Computed values

[r2SCAN+rVV10] C16H11ClOSe in P-1, no. 2: volume = 10.7 Å³ per atom
[r2SCAN meta-GGA] Ca4CrCo2C5 in C2/m, no. 12: volume = 16.2 Å³ per atom
[r2SCAN meta-GGA] Ni2AuSn4 in R-3m: volume = 19.7 Å³ per atom
[r2SCAN+rVV10] C7H2AgI3O2 in P21/c: volume = 17.3 Å³ per atom
[r2SCAN+rVV10] KEuZnTe3 in Cmcm, no. 63: volume = 33.5 Å³ per atom
[r2SCAN+U] K3Np(PO4)2 in P21/m, no. 11: volume = 14.4 Å³ per atom
[r2SCAN meta-GGA] Pr6Fe13Sb in I4/mcm, no. 140: volume = 19.7 Å³ per atom
[r2SCAN meta-GGA] LiVO2Cl2 in P21, no. 4: volume = 16.3 Å³ per atom
[r2SCAN meta-GGA] CaAgScS3 in Cmcm, no. 63: volume = 20.4 Å³ per atom
[r2SCAN+rVV10] Cm2Br3 in C2/m, no. 12: volume = 30.6 Å³ per atom
[r2SCAN meta-GGA] Y3Ni2Al9 in Immm, no. 71: volume = 18.0 Å³ per atom
[r2SCAN+rVV10] K3CrPu2Se6 in C2/m: volume = 27.8 Å³ per atom
[r2SCAN meta-GGA] LaCuZn4 in P-6m2, no. 187: volume = 17.3 Å³ per atom
[r2SCAN meta-GGA] Fe2Ni7 in P-31m, no. 162: volume = 10.8 Å³ per atom
[r2SCAN meta-GGA] Pd6GeSb in P4/mmm, no. 123: volume = 15.5 Å³ per atom
[r2SCAN+U] Na3Ba2NpO6 in C2/m, no. 12: volume = 17.1 Å³ per atom
[r2SCAN meta-GGA] CuSn(SO4)2 in P-1, no. 2: volume = 11.9 Å³ per atom
[r2SCAN meta-GGA] YCuSi in P4/nmm, no. 129: volume = 18.3 Å³ per atom [experiment: YCuSi (P63/mmc): volume = 18.49 Å³/atom (diffraction)]
[r2SCAN+rVV10] C7H6BNO2 in Fdd2: volume = 9.5 Å³ per atom
[r2SCAN+U] V6O7F5 in P1, no. 1: volume = 10.8 Å³ per atom
[r2SCAN meta-GGA] Y2Sc4In3C3 in C2/c, no. 15: volume = 19.6 Å³ per atom
[r2SCAN meta-GGA] Sr6MgIn in I4/mmm, no. 139: volume = 45.4 Å³ per atom
[r2SCAN meta-GGA] Li3HoBi2S6 in C2/m, no. 12: volume = 21.1 Å³ per atom
[r2SCAN meta-GGA] YVNi2Sn2 in Pmn21, no. 31: volume = 18.8 Å³ per atom
[r2SCAN+rVV10] BaBeCl4 in Pnna, no. 52: volume = 25.8 Å³ per atom
[r2SCAN meta-GGA] Ti5Pd4Pt in P4/mmm, no. 123: volume = 15.4 Å³ per atom
[r2SCAN meta-GGA] Cu2NiSi in P4/mmm, no. 123: volume = 11.2 Å³ per atom
[r2SCAN+rVV10] Ba4IrSI2 in P2/m, no. 10: volume = 37.6 Å³ per atom
[r2SCAN meta-GGA] Ca3As2F in C2/c: volume = 23.7 Å³ per atom
[r2SCAN meta-GGA] CaMg11Zn in C2/m, no. 12: volume = 23.2 Å³ per atom
[r2SCAN meta-GGA] YCo2GeC in Cmcm: volume = 13.5 Å³ per atom
[r2SCAN meta-GGA] La4ScPd15 in P4/mmm: volume = 18.0 Å³ per atom